{"formula": "Y3As2Se", "sg": "C2/m, monoclinic", "xc": "HSE12s", "volume [Å³ per atom]": 24.2}
{"formula": "ordered PtTe0.75S0.25Se", "sg": "Cm, monoclinic", "xc": "rVV10", "volume [Å³ per atom]": 23.4}
{"formula": "Ga2Mg2S5", "sg": "P-3m1, trigonal", "xc": "rVV10", "volume [Å³ per atom]": 20.6}
{"formula": "ordered Mg0.5Cd0.5Cu", "sg": "Fm-3m, cubic", "xc": "DFT-PBEsol", "volume [Å³ per atom]": 15.0}
{"formula": "Sc2Se3", "sg": "R-3m, rhombohedral", "xc": "DFT (LDA)", "volume [Å³ per atom]": 22.5}
{"formula": "Mg2GeO4", "sg": "Imma, orthorhombic", "case": "+2% uniaxial strain along [001]", "xc": "DFT-PBEsol", "volume [Å³ per atom]": 10.4, "observed": "unstrained Mg2GeO4 (Fd-3m): volume 10.01 Å³/atom (diffraction)"}
{"formula": "ordered Ga0.25Al0.75P0.75As0.25", "sg": "Pmm2, orthorhombic", "xc": "GFN1-xTB (tight binding)", "volume [Å³ per atom]": 21.7}
{"formula": "BaAgP", "sg": "P-6m2", "case": "-4.5% uniaxial strain along [0001]", "xc": "PET-MAD-S 1.6 (machine-learned potential)", "volume [Å³ per atom]": 25.4, "observed": "unstrained BaAgP (P63/mmc): volume 25.76 Å³/atom (diffraction)"}
{"formula": "ordered Mg0.25Zn0.75O", "sg": "P-4m2, tetragonal", "xc": "rigid-ion Morse (force field)", "volume [Å³ per atom]": 11.8}
{"formula": "PbSi6C", "sg": "P3m1", "xc": "GFN1-xTB (tight binding)", "volume [Å³ per atom]": 20.2}
{"formula": "ordered Mg0.25Hg0.25Zn0.5Te", "sg": "P-4m2, tetragonal", "xc": "PET-OMAD-S+D3(BJ) (machine-learned potential)", "volume [Å³ per atom]": 29.7}
{"formula": "Cu2CdGeS2Se2", "sg": "Fmm2", "case": "-1.2% biaxial strain in the (001) plane", "xc": "SCAN+rVV10", "volume [Å³ per atom]": 20.9}
{"formula": "KGeO6I", "sg": "P312", "case": "+1.2% uniaxial strain along [1-100]", "xc": "DFT (r2SCAN)", "volume [Å³ per atom]": 14.8}
{"formula": "GaAl2YN4", "sg": "Pm, monoclinic", "xc": "DFT-PBEsol", "volume [Å³ per atom]": 12.4}
{"formula": "RhPtB2", "sg": "I-4m2, tetragonal", "case": "at 4.5 GPa", "xc": "r2SCAN+SOC", "volume [Å³ per atom]": 13.1}
{"formula": "ordered Cd0.75Mg0.25Se", "sg": "I-42m, tetragonal", "xc": "WC", "volume [Å³ per atom]": 27.5}
{"formula": "half-Heusler PtTiGe", "case": "at 5 GPa", "xc": "hybrid DFT (HSE06)", "volume [Å³ per atom]": 16.9}
{"formula": "Cs2PbO3", "sg": "Cmc21", "xc": "optPBE-vdW", "volume [Å³ per atom]": 23.5}
{"formula": "MoF3", "sg": "R-3c, rhombohedral", "xc": "BLYP", "remark": "not the ground state", "volume [Å³ per atom]": 14.4, "observed": "volume 14.10 Å³/atom (diffraction)"}
{"formula": "VRuTaO6", "sg": "P42nm", "xc": "MACE-MPA-0 (machine-learned potential)", "volume [Å³ per atom]": 11.2}
{"formula": "Ga7AlSe8", "sg": "P3m1", "xc": "r2SCAN+D3(BJ)", "volume [Å³ per atom]": 24.6}
{"formula": "ZnCo2ZrHf", "sg": "Imm2, orthorhombic", "xc": "MACE-MPA-0 (machine-learned potential)", "volume [Å³ per atom]": 15.7}
{"formula": "ordered Ge0.75Si0.25O2", "sg": "P2/m, monoclinic", "xc": "DFT (r2SCAN)", "volume [Å³ per atom]": 8.9}
{"formula": "Zn3Ru", "sg": "Pmmm, orthorhombic", "xc": "DFT (LDA)", "volume [Å³ per atom]": 12.9, "observed": "Zn3Ru (I4/mmm): volume 13.80 Å³/atom (293 K, diffraction)"}